Calculated properties

With MACE-MPA-0+D3(BJ) (machine-learned potential), we obtain for Pb3ZrTi2O9 (space group Cm) a ΔH<sub>f</sub> of -2.6 eV/atom.
Calculations on Ta3C2 (space group R3m) with SCAN yield a ΔH<sub>f</sub> of -0.5 eV/atom.
With DFT-PBE, we obtain for Co<sub>3</sub>Bi<sub>2</sub>Te<sub>2</sub> (space group #12) a ΔH<sub>f</sub> of 0.0 eV/atom.
With DFT-r2SCAN, we obtain for CoPdCu (space group P-3m1) (remark: doubtful: it includes the strain energy of another functional's geometry) a ΔH<sub>f</sub> of 0.1 eV/atom.
Calculations on TiAs (space group #194) with DFT-PBEsol yield a ΔH<sub>f</sub> of -1.0 eV/atom.
Calculations on high-temperature γ-Na<sub>2</sub>Si<sub>2</sub>O<sub>5</sub> with DFT-PBE (remark: doubtful: it includes the strain energy of another functional's geometry) yield a ΔH<sub>f</sub> of -2.5 eV/atom. In experiments on Na2Si2O5 (phase not stated), the formation enthalpy is -2410 kJ/mol (298 K).
With DFT-PBEsol, we obtain for Rh<sub>4</sub>Ti<sub>3</sub>Al (space group #229) a ΔH<sub>f</sub> of -0.8 eV/atom.
With DFT-PBEsol, we obtain for ScP (space group P63/mmc) a ΔH<sub>f</sub> of -1.5 eV/atom. Experiment gives ScP (Fm-3m) a formation enthalpy of -1.78 eV/atom (298 K, Knudsen effusion at 1767-2209 K).